DFT results

* tetragonal Li4NI (P4/nmm): DFT-LDA (remark: doubtful: the gap is so narrow that the bands may be inverted) effective mass of electrons 0.31 m₀
* rhombohedral Sc2BiAsO6 (R3m): MS-B86bl ΔEf -2.24 eV per atom
* orthorhombic FeNi5 (Cmmm), cell parameters taken from PdNi5: GGA-PBEsol net magnetization 1.00 μ_B/atom
* cubic WV2 (Fd-3m), cell parameters taken from TaV2: DFT-LDA average DOS within approximately ±0.2 eV of the Fermi level 0.555 states/eV per atom
* orthorhombic ScAl2GaN4 (Pmm2): PET-MAD-S 1.6 (machine-learned potential) ΔEf -1.40 eV per atom
* tetragonal Lu4Cu4O4SSe3 (P4mm): optB86b-vdW effective mass of electrons 0.21 m₀
* rhombohedral InGa5ScN7 (R3m): r2SCAN meta-GGA effective mass of electrons 0.18 m₀
* rhombohedral Au2Cu3 (R-3m): r2SCAN meta-GGA phonon-limited basal-plane resistivity at 300 K 6.506 μΩ·cm, 300 K lattice-scattering resistivity along c 6.430 μΩ·cm, λep 0.246, conduction-electron mean free path at 300 K 17.08 nm
* cubic ScCuNiSn (F-43m): WC ΔEf -0.52 eV per atom
* tetragonal PdAu2In (P4/mmm): GGA-PBEsol directionally averaged resistivity–mean free path product 9.507 10⁻¹⁶ Ω m², in-plane ρλ product 9.302 10⁻¹⁶ Ω m², ρλ figure of merit for c-axis transport 9.944 10⁻¹⁶ Ω m², Poisson's ratio from the Hill-averaged bulk and shear moduli 0.409, longitudinal sound velocity vl (polycrystalline) 3.616 km s⁻¹, speed of sound (shear waves, polycrystal) 1.421 km s⁻¹
* Cu (Fm-3m), +2% uniaxial strain along [110]: r2SCAN meta-GGA cell volume per atom 11.5 Å³/atom; vs measured: unstrained Cu (Fm-3m): volume 11.58 Å³/atom (diffraction)
* hexagonal Al5C3N (P6_3mc), (10-10) in-plane biaxial strain of +3%: GGA-PBEsol min. optical phonon freq. at Γ (imag. as negative) 77.70 cm^-1, average ε∞ 7.486, n_avg (long-wavelength limit, mean over directions) 2.736
* CdHgZn2Te4 (P3m1): AM05 (remark: doubtful: it includes the strain energy of another functional's geometry) ΔEf -0.33 eV per atom
* MgLi4P2 (P42/mnm): TASK effective mass of electrons 0.40 m₀
* SnCd2ZnO4 (Imma): MACE-MPA-0 (machine-learned potential) ΔEf -1.11 eV per atom
* tetragonal Ni5PdSn2 (I4/mmm): GGA-PBEsol cell volume per atom 13.1 Å³/atom